First-principles data

We ran optB88-vdW on Ca2TiMoO6 [Fm-3m, #225] and found that its calculated band gap is 0.00 eV.
We ran HSE06 on K2TaVO6 [Fm-3m, #225] (fixed K2TaNbO6 cell) and found that its calculated smallest direct gap is 1.667 eV.
When In3As2Sb [P1, #1] (biaxial ε∥ = +0.75%, (010) plane) is calculated with HSEsol, the calculated band gap is 0.00 eV.
We ran HSE06@PBE on MgZn2Te3 [P3m1, #156] and found that its calculated smallest direct gap is 2.193 eV.
We ran PBEsol on a freestanding sheet of ZnWO4 and found that its ionization energy is 7.64 eV.
We ran AM05 on SrZrO3 [Imma, #74] (remark: doubtful) and found that its hole mass (harmonic mean over directions) is 2.148 m_e.
When HfNbN2 [P-6m2, #187] is calculated with PBE (remark: doubtful: it includes the strain energy of another functional's geometry), the formation energy is -1.45 eV per atom.
We ran PET-MAD-S 1.6+D3(BJ) (machine-learned potential) on Bi3SbS6 [R3m] (remark: without LO-TO splitting) and found that its highest zone-center phonon is 279 cm⁻¹.
When Pb3STe2 [Cmcm, #63] is calculated with PBEsol (remark: doubtful: the gap is so narrow that the bands may be inverted), the electron effective mass is 0.15 electron masses.
We ran PBE on fluorite-type LuH2 [Fm-3m, #225] and found that its bulk modulus is 92 GPa.
When Ca2RuO4 [Cmce, #64] is calculated with HSEsol, the magnetic moment is 0.29 μB per atom.
When BaNi2P2O8 [R-3] is calculated with SevenNet-0 (machine-learned potential), the volume is 12.5 Å³ per atom. Measurements on it find a volume of 11.98 Å³/atom (173 K, diffraction).
When AlGa5P6 [Cm, #8] (biaxial ε∥ = -1%, (100) plane) is calculated with PBE, the lattice constant a is 6.760 Å, the lattice constant b is 11.56 Å, the lattice constant c is 6.675 Å, the density is 3.785 g/cm³, the mean distance to the nearest neighbour is 2.367 Å and the shortest distance from P to its first shell of neighbours is 2.364 Å.
We ran PBE on HfTiO4 [Pc] (-1% biaxial strain in the (001) plane) and found that its electron effective mass is 1.89 electron masses.
When a sheet of HfSe2 is calculated with MACE-MPA-0 (machine-learned potential) (remark: without LO-TO splitting), the highest zone-center phonon is 208 cm⁻¹.
We ran PBE on YReFe11 [Imm2, #44] and found that its volume is 12.9 Å³ per atom.